Q: What does HISS give for MgSnHg2S4 in I-42m?
A: The theoretical smallest direct gap is 2.441 eV and the hole mass (harmonic mean over directions) is 0.690 m_e.

As measured, unstrained TiO2 (anatase, I41/amd) has a smallest direct gap of 3.5 eV.
Q: What does GFN1-xTB (tight binding) give for bronze-phase TiO2 (+0.5% uniaxial strain along [010])?
A: The theoretical smallest direct gap is 2.118 eV.

Q: What does GW (G0W0 from r²SCAN) give for Li2Ba2ZrS5 in C2/m?
A: The theoretical smallest direct gap is 2.676 eV.

Task: estimate the DFT-r2SCAN result for ordered Sr0.5Ba0.5Se0.5Te0.5 in R3m.
Answer: theoretical smallest direct gap 2.574 eV

When unstrained BaCu2GeSe4 (P3121) is measured, the band gap is 1.88 eV (powder).
Q: What does OFR2 give for BaCu2GeSe4 in I222 (+1.5% biaxial strain in the (001) plane)?
A: The theoretical smallest direct gap is 0.200 eV.

Task: estimate the GLLB-SC result for Sr2SbBr in R-3m.
Answer: theoretical smallest direct gap 2.679 eV

Task: estimate the DSH result for CsSiSe3 in P-1.
Answer: theoretical smallest direct gap 3.216 eV

Q: What does optB88-vdW give for Al2Si2O7 in C2/m?
A: The theoretical smallest direct gap is 5.197 eV.

Q: What does DFT-HSE06 give for Mg2Pb3S5 in R-3m (+1% uniaxial strain along [1-100])?
A: The theoretical smallest direct gap is 1.365 eV, the energy relative to the unstrained cell is 0.492 meV/atom and the uniaxial stress, positive in tension is 0.688 GPa.

Q: What does DFT-HSE06 give for Al6PAs5 in P-4m2 (at 2 GPa)?
A: The theoretical smallest direct gap is 2.076 eV.

Q: What does DFT-HSE06 give for YSeH in P63/mmc?
A: The theoretical smallest direct gap is 2.751 eV.

Q: What does DFT-HSE06 give for BeMgCd2Te4 in P-42m?
A: The theoretical smallest direct gap is 2.337 eV.